Task: estimate the r2SCAN+rVV10 result for AgAu₅Se₃ [P2₁/m].
Answer: average volume per atom 21.3 Å³/atom

Task: estimate the r2SCAN+U result for Co₂Au₂O₅ [P3̄m1] (remark: the magnetic order is undecided).
Answer: largest atomic magnetic moment 2.59 μ_B, magnetization 0.31 T, spin polarization ratio at the Fermi energy (absolute value) 61 % and lowest energy among non-FM spin configurations, referenced to FM 3 meV per magnetic atom

Task: estimate the DFT (r2SCAN) result for GaRuO4 [Cmmm].
Answer: ρ 6.23 g/cm³

Q: What does r2SCAN+rVV10 give for IrI₂Br₂ [P1̄]?
A: The ρ is 6.69 g/cm³, the ΔE vs. competing phases is 41 meV per atom and the E_coh per atom is 2.91 eV atom⁻¹.

Q: What does DFT (r2SCAN) give for SrTa₂H₇ [Fd3̄m]?
A: The computed band-gap energy is 0.00 eV.

Q: What does r2SCAN+rVV10 give for At [Cmcm] (nonmagnetic calculation)?
A: The average volume per atom is 45.2 Å³/atom.

Task: estimate the DFT (r2SCAN) result for BiRuO3 [Cc].
Answer: formation enthalpy -1.05 eV atom⁻¹

Q: What does r2SCAN+rVV10 give for Bi2PtO6 [P321]?
A: The formation enthalpy is -0.95 eV atom⁻¹.

Experiment gives CsSnI3 (Pnma) a volume of 43.59 Å³/atom (300 K, diffraction).
Task: estimate the DFT (r2SCAN) result for CsSnI₃ [Pnma].
Answer: average volume per atom 47.3 Å³/atom

Q: What does DFT (r2SCAN) give for γ-LaB₃O₆ (nonmagnetic calculation)?
A: The bulk modulus is 158 GPa.

Task: estimate the r2SCAN+U result for Mg₂TiO₃ [P31m] (nonmagnetic calculation).
Answer: formation enthalpy -2.80 eV atom⁻¹

Task: estimate the DFT (r2SCAN) result for NbMnBe2 [R-3m].
Answer: average volume per atom 11.9 Å³/atom

Q: What does r2SCAN+rVV10 give for LiCuZnIn₂Te₅ [P1]?
A: The ρ is 5.47 g/cm³, the ΔE vs. competing phases is 15 meV per atom and the E_coh per atom is 3.05 eV atom⁻¹.

Q: What does DFT (r2SCAN) give for La5Ru2Bi [I4/mcm]?
A: The average volume per atom is 30.3 Å³/atom.

Task: estimate the DFT (r2SCAN) result for TiMoSi₂ [Pmc2₁].
Answer: average volume per atom 14.3 Å³/atom

Q: What does DFT (r2SCAN) give for TiHS [P6̄m2]?
A: The formation enthalpy is -0.98 eV atom⁻¹.

Task: estimate the DFT (PBEsol) result for MoCo (1 0 2) [P2₁/m].
Answer: surface energy γ 2.83 J/m²

Task: estimate the r2SCAN+rVV10 result for AsCl₅ (1 0 2) [P4/nmm] (remark: perhaps lowered by a distortion).
Answer: surface energy γ 0.14 J/m²

Q: What does hybrid DFT (HSE06) give for MgBeTe₂ [I4̄2d]?
A: The band strength A of the most intense infrared absorption with the HSE06 hybrid functional is 422 km/mol per formula unit, the ΣI_IR/V (all modes, HSE06) is 12.93 km/mol per Å³, the strongest IR line intensity normalized to the sum of all IR intensities, calculated with HSE06 is 30 % and the highest Γ-point phonon frequency without LO–TO splitting (HSE06) is 461 1/cm.

Q: What does DFT (r2SCAN) give for Li5NbP3 [Imm2]?
A: The average volume per atom is 17.1 Å³/atom.

Q: What does DFT (r2SCAN) give for full-Heusler Ru₂MnSn?
A: The net spin moment is 0.00 μB per atom.

Task: estimate the r2SCAN+rVV10 result for RuIrTaSe6 [P-1].
Answer: average volume per atom 21.6 Å³/atom

Q: What does DFT (r2SCAN) give for VSn [P1̄]?
A: The net spin moment is 0.00 μB per atom.

Q: What does DFT (r2SCAN) give for ZrReO4 [I41md]?
A: The maximum altermagnetic splitting ΔE_max is 0.49 eV, the average altermagnetic (AM) splitting of opposite-spin bands is 0.113 eV and the energy by which the lowest altermagnetic ordering is favored over its best non-AM competitor is 30.2 meV per magnetic atom.

Task: estimate the DFT (r2SCAN) result for Mn₃C₂N [P6̄m2].
Answer: bulk modulus 183 GPa

Task: estimate the r2SCAN+rVV10 result for CuMgMnPtSe₄ [P4̄m2].
Answer: net spin moment 0.00 μB per atom

Task: estimate the r2SCAN+rVV10 result for the (101) surface of Cu2GeSb2S6 [I-42m].
Answer: E_vac − E_VBM 5.12 eV

Q: What does r2SCAN+U give for MnF₂ [Pbcn]?
A: The net spin moment is 0.00 μB per atom.

Q: What does r2SCAN+U give for Cs31Ti8O31 [P1]?
A: The average volume per atom is 25.9 Å³/atom.

Q: What does r2SCAN+rVV10 give for kesterite-type Cu₂MgSnS₄?
A: The bulk modulus is 74 GPa.

Task: estimate the derived from r2SCAN and from the RPA on formation and cohesion (on r2SCAN's orbitals) result for AgHg₂GaS₄ [I4̄].
Answer: abs(ΔE_f(RPA) − ΔE_f(DFT)) 0.00 eV atom⁻¹

Q: What does DFT (r2SCAN) give for Ti₄CN₃ [R3̄m]?
A: The net spin moment is 0.00 μB per atom.